DFT results

Within HSE06+D3, Bi₃LaO₂Se₄ in R3m is found to have a volume per atom of 23.3 Å³ per atom.

C14 Mn₂Ti was studied in PBEsol, where its volume per atom equals 12.2 Å³ per atom. As measured, it has a volume of 13.27 Å³/atom (diffraction).

Within r2SCAN+rVV10, HgRaSe₂ in Amm2 is found to have a volume per atom of 32.9 Å³ per atom.

Within r2SCAN, BKO₄Si in P321 is found to have a volume per atom of 14.9 Å³ per atom.